sodium manganate(VII) in P2_1/c, rhenium substitutional on manganese (ReMn), 1 in 4; hybrid DFT (HSE06); theoretical widest gap in the density of states around E_F: 3.527 eV; theoretical energy of the lowest unoccupied state relative to the highest occupied state: 3.527 eV
Mg2CdZnO4 in P3m1, fluorine substitutional on oxygen (FO) (next to 1 Cd and 3 Zn), 1 in 16; hybrid DFT (HSE06); theoretical widest gap in the density of states around E_F: 1.577 eV; theoretical energy of the lowest unoccupied state relative to the highest occupied state: 0.000 eV
BiSb3Se4Te2 in Cm; HSE06+D3(BJ); theoretical widest gap in the density of states around E_F: 0.635 eV; theoretical energy of the lowest unoccupied state relative to the highest occupied state: 0.635 eV
Cd3HgZn2Te6 in Pm; DD-r2SCANH; theoretical widest gap in the density of states around E_F: 1.440 eV; theoretical energy of the lowest unoccupied state relative to the highest occupied state: 1.440 eV
Re3Cl8F in P1, close pair; DSH; theoretical widest gap in the density of states around E_F: 2.153 eV; theoretical energy of the lowest unoccupied state relative to the highest occupied state: 2.153 eV
scandium dioxide in C2/m, selenium substitutional on oxygen (SeO) (next to 4 Sc), 1 in 16; r2SCAN+D3(BJ)-ATM; theoretical widest gap in the density of states around E_F: 2.893 eV; theoretical energy of the lowest unoccupied state relative to the highest occupied state: 2.893 eV
SrB2F8 in C2/m, Zn substituting for B, 1 in 8; DFT-LDA; theoretical widest gap in the density of states around E_F: 6.982 eV; theoretical energy of the lowest unoccupied state relative to the highest occupied state: 0.030 eV
Ag6GeSO8 in I4_1/amd, cadmium substitutional on silver (CdAg) (4-fold site), 1 in 12; hybrid DFT (HSE06); theoretical widest gap in the density of states around E_F: 0.599 eV; theoretical energy of the lowest unoccupied state relative to the highest occupied state: 0.000 eV
CsBi2Br7 in P-1; hybrid DFT (HSE06); theoretical widest gap in the density of states around E_F: 3.841 eV; theoretical energy of the lowest unoccupied state relative to the highest occupied state: 3.841 eV
BiCrS3 in P-1, Ti substituting for Bi, 1 in 6; B3PW91 (remark: doubtful: the run may have ended in a false, metastable or unconverged electronic or spin state); theoretical widest gap in the density of states around E_F: 0.580 eV; theoretical energy of the lowest unoccupied state relative to the highest occupied state: 0.000 eV
CdZnTe2 in R3m, under -3% of biaxial strain in the (0001) plane ({111} on the underlying cubic axes); DFT-LDA; theoretical widest gap in the density of states around E_F: 0.514 eV; theoretical energy of the lowest unoccupied state relative to the highest occupied state: 0.514 eV
rhombohedral indium sesquioxide; vdW-DF3-opt2; theoretical widest gap in the density of states around E_F: 1.115 eV; theoretical energy of the lowest unoccupied state relative to the highest occupied state: 1.115 eV [measured: band gap = 3.0 eV (corundum type, approximate)]
Tl3TeO3F3 in R3; hybrid DFT (HSE06); theoretical widest gap in the density of states around E_F: 4.190 eV; theoretical energy of the lowest unoccupied state relative to the highest occupied state: 4.190 eV
GeSi7 in R3m, antimony substitutional on silicon (SbSi) (site 12 of 14), 1 in 42; TM; theoretical widest gap in the density of states around E_F: 0.360 eV; theoretical energy of the lowest unoccupied state relative to the highest occupied state: 0.000 eV
strontium tin oxide in C222_1, neutral oxygen vacancy (VO) (site 2 of 4), 40-atom cell; hybrid DFT (HSE06); theoretical widest gap in the density of states around E_F: 1.519 eV; theoretical energy of the lowest unoccupied state relative to the highest occupied state: 1.519 eV [measured: undoped SrSnO3 (Pnma): band gap = 4.1 eV]
ullmannite-type IrSbSe, ruthenium substitutional on iridium (RuIr), 1 in 8; DFT (r2SCAN); theoretical widest gap in the density of states around E_F: 1.347 eV; theoretical energy of the lowest unoccupied state relative to the highest occupied state: 0.000 eV